rhombohedral Mg<sub>3</sub>MoO<sub>6</sub> [R3] was studied in r2SCAN+U, where its cell volume per atom equals 10.5 Å³ per atom.
orthorhombic HCN [Imm2] was studied in rev-vdW-DF2, where its cell volume per atom equals 13.3 Å³ per atom.
Within r2SCAN meta-GGA, Al4CS4 [I-4] is found to have a cell volume per atom of 18.4 Å³ per atom.
LiBaTeF [P4/nmm] was studied in r2SCAN+rVV10, where its cell volume per atom equals 24.3 Å³ per atom.
Within r2SCAN meta-GGA, orthorhombic CsNb<sub>2</sub>HO<sub>5</sub> [Pna2<sub>1</sub>] is found to have a cell volume per atom of 15.9 Å³ per atom.
Within r2SCAN+rVV10, orthorhombic Cs<sub>2</sub>AgF<sub>3</sub> [Immm] is found to have a cell volume per atom of 22.6 Å³ per atom.
rhombohedral (HF)<sub>3</sub>(NF<sub>3</sub>) [R3] was studied in r2SCAN+rVV10, where its cell volume per atom equals 11.2 Å³ per atom.
In the lab, BiOF (P4/nmm) shows a volume of 14.57 Å³/atom (diffraction). rhombohedral BiOF [R-3m] was studied in r2SCAN meta-GGA, where its cell volume per atom equals 15.5 Å³ per atom.
Within r2SCAN+rVV10, orthorhombic PdGeS [Pca2<sub>1</sub>] is found to have a cell volume per atom of 17.1 Å³ per atom.
Within r2SCAN meta-GGA, ScMo2C3 [P63/mmc] is found to have a cell volume per atom of 10.8 Å³ per atom.
orthorhombic Ca<sub>3</sub>Pt [Cmcm] was studied in r2SCAN meta-GGA, where its cell volume per atom equals 30.7 Å³ per atom.
rhombohedral Ba<sub>2</sub>B<sub>3</sub>S<sub>6</sub>Cl [R32] was studied in HSE06 hybrid DFT, where its cell volume per atom equals 28.9 Å³ per atom.
orthorhombic CsKCuI<sub>3</sub> [Cmcm] (non-spin-polarized) was studied in r2SCAN+rVV10, where its cell volume per atom equals 40.1 Å³ per atom.
Within DFT (PBEsol), trigonal Na<sub>20</sub>Sr<sub>6</sub>P<sub>3</sub> [P-3] is found to have a cell volume per atom of 37.9 Å³ per atom.
In the lab, NbS2Cl2 (C2/m) shows a volume of 21.90 Å³/atom (diffraction). Within r2SCAN+rVV10, NbS2Cl2 [Cc] is found to have a cell volume per atom of 22.6 Å³ per atom.
Within r2SCAN+rVV10, BaCaNI [R-3m] is found to have a cell volume per atom of 26.5 Å³ per atom.
Within r2SCAN meta-GGA, LiRhPdGe [Pnma] is found to have a cell volume per atom of 13.1 Å³ per atom.
Ti4C3O [Pm-3m] was studied in r2SCAN meta-GGA, where its cell volume per atom equals 10.0 Å³ per atom.
tetragonal Ba<sub>2</sub>SrN<sub>3</sub>H<sub>3</sub> [I4mm] was studied in r2SCAN meta-GGA, where its cell volume per atom equals 16.4 Å³ per atom.
Within r2SCAN meta-GGA, Li2Ti2CO2 [P-3m1] is found to have a cell volume per atom of 9.2 Å³ per atom.
tetragonal Sr<sub>2</sub>ScO<sub>3</sub>Cl [I4mm] was studied in r2SCAN meta-GGA, where its cell volume per atom equals 18.0 Å³ per atom.
cubic BaPtP [P2<sub>1</sub>3] was studied in r2SCAN meta-GGA, where its cell volume per atom equals 23.6 Å³ per atom.
MAX-phase Zr<sub>2</sub>InN was studied in r2SCAN meta-GGA, where its cell volume per atom equals 17.5 Å³ per atom.
tetragonal CaLaRu<sub>4</sub>Be<sub>4</sub> [P4/mmm] was studied in r2SCAN+rVV10, where its cell volume per atom equals 15.8 Å³ per atom.
CsCl-type CsBr [Pm-3m] was studied in r2SCAN+rVV10, where its cell volume per atom equals 38.7 Å³ per atom.
Within r2SCAN meta-GGA, rhombohedral CsLuO<sub>2</sub> [R3] is found to have a cell volume per atom of 25.5 Å³ per atom.
Within r2SCAN+D4, cubic PtGeTe [P2<sub>1</sub>3] is found to have a cell volume per atom of 20.6 Å³ per atom.
monoclinic Rh<sub>3</sub>Te<sub>4</sub> [C2/m] was studied in r2SCAN+rVV10, where its cell volume per atom equals 22.5 Å³ per atom.
trigonal Na<sub>2</sub>Sn<sub>2</sub>Ge<sub>2</sub>O<sub>7</sub> [P321] was studied in r2SCAN meta-GGA, where its cell volume per atom equals 15.2 Å³ per atom.
In the lab, YOCl (P4/nmm) shows a volume of 16.75 Å³/atom (diffraction). tetragonal YOCl [P4/nmm] was studied in HSE06 hybrid DFT, where its cell volume per atom equals 16.9 Å³ per atom.
monoclinic Sr<sub>5</sub>Ca<sub>4</sub>C<sub>9</sub>S<sub>3</sub> [P2<sub>1</sub>] was studied in r2SCAN meta-GGA, where its cell volume per atom equals 19.3 Å³ per atom.
Measurements on Tl2TeO3 (Pban) find a volume of 20.07 Å³/atom (diffraction). Within r2SCAN+rVV10, orthorhombic Tl<sub>2</sub>TeO<sub>3</sub> [Pna2<sub>1</sub>] is found to have a cell volume per atom of 19.8 Å³ per atom.